At the r2SCAN+D3(BJ) level, V2ReS6 (No. 8) shows an average DOS within approximately ±0.2 eV of the Fermi level of 0.406 states/eV per atom, a G_VRH of 40.22 GPa, an E_VRH of 98.35 GPa and a VRH Poisson's ratio of 0.223.
At the Tersoff (force field) level, GeSi5 (No. 13) (+1% equibiaxial strain in (001)) shows an E_strained − E_unstrained of 1.822 meV atom⁻¹ and an average of the two in-plane principal stresses (tension taken as positive) of 1.414 GPa.
According to DFT-HSE06, TaSn2PtS8 (No. 156) has a calculated E_gap of 0.00 eV.
According to BEEF-vdW, Co2Ti3Ge4 (No. 12) has an average DOS within approximately ±0.2 eV of the Fermi level of 0.674 states/eV per atom.
At the EAM (force field) level, Ta7W (No. 166) shows a V/N of 17.7 Å³/atom.
Experimentally, unstrained SiC (3C (zinc blende), F-43m) has a highest zone-centre phonon of 797.5 cm⁻¹ (292 K, FTIR reflectance). According to AM05, 3C-silicon carbide (No. 216) (-1% equibiaxial strain in (111)) (remark: without LO-TO splitting) has a highest Γ-point phonon frequency of 810 1/cm.
At the PET-OMat-S (machine-learned potential) level, RbFeF6 (No. 166) (remark: without LO-TO splitting) shows a highest Γ-point phonon frequency of 601 1/cm.
In the lab, unstrained Ni2Si (Pnma) shows a volume of 10.92 Å³/atom (diffraction). At the DFT-PBEsol level, Ni2Si (Pnma) (-1% uniaxial strain along [010]) shows a V/N of 10.6 Å³/atom.
According to DFT-r2SCAN, SnZn4Se5 (I4/mmm) (at 10 GPa) has an average DOS within approximately ±0.2 eV of the Fermi level of 0.181 states/eV per atom.
At the PET-OMat-S (machine-learned potential) level, Y3Sb2Bi (No. 164) shows an E_f of -1.07 eV atom⁻¹.
According to DFT-r2SCAN, CdSr2MoO5 (No. 71) (remark: doubtful) has an orientationally averaged effective hole mass (harmonic average) of 0.864 m_e.
At the OFR2 level, Mg4Co8Al3Si (No. 221) (remark: doubtful) shows an average DOS within approximately ±0.4 eV of the Fermi level of 0.628 states/eV per atom.
At the HSEsol level, SrMnAs (No. 129) (under 4.5 GPa) (remark: doubtful: it relaxed to a cell whose proportions differ from the given one's by over 8%) shows a V/N of 21.6 Å³/atom.
According to BEEF-vdW, Sc2LiGa2 (No. 127) has an E_f of -0.44 eV atom⁻¹.
According to DFT-PBEsol, TlMgSbBr6 (P312) has a V/N of 33.9 Å³/atom.
Experiment gives PdIn (B2, Pm-3m) a band gap of 0 eV (a metal, no gap). According to DFT-HSE06, PdIn (No. 191) has a calculated E_gap of 0.00 eV.
At the DFT-PBEsol level, Fe5RhPt2 (No. 139) (+2% equibiaxial strain in (001)) shows a net magnetic moment μ of 1.84 μB/atom.
According to DFT-HSE06, Al2SbP (No. 122) (under 2 GPa) has a unit cell dimension a of 9.886 Å, a unit-cell parameter c of 8.193 Å, a density of 3.429 g/cm^3, an average nearest-neighbor distance of 2.429 Å, a minimum first-shell distance around Al of 2.376 Å and a maximum first-shell bond length around aluminum of 2.604 Å.
According to MACE-MPA-0 (machine-learned potential), MnOs6Ga (No. 187) has a V/N of 13.9 Å³/atom.
At the DFT-r2SCAN level, Zr4Ga3Al (No. 25) shows an elastic Debye temperature θD of 412.2 K.
According to rSCAN, L1₁-ordered PtCu has an average DOS within approximately ±0.2 eV of the Fermi level of 0.393 states/eV per atom and a mean Fermi speed of 8.005 10⁵ m/s.
At the PET-OMat-S (machine-learned potential) level, Ta2FeSi2 (No. 127) shows a bulk modulus K of 205 GPa.
At the MACE-MPA-0 (machine-learned potential) level, KNa2AsO4 (No. 23) (in the KAg2AsO4 lattice) shows a G_VRH of 19.33 GPa, an E_VRH of 48.40 GPa, a VRH Poisson's ratio of 0.252, a longitudinal acoustic velocity (polycrystalline average) of 4.547 km s⁻¹, a shear sound speed (polycrystalline) of 2.618 km s⁻¹ and an elastic Debye temperature θD of 340.1 K.
According to DFT-HSE06, Ga4Al2AsSb5 (C2) (-1% biaxial strain in the (001) plane) has a calculated direct band gap of 1.181 eV, an orientationally averaged effective hole mass (harmonic average) of 0.143 m_e, an E_strained − E_unstrained of 2.103 meV atom⁻¹ and an average of the two in-plane principal stresses (tension taken as positive) of -1.155 GPa.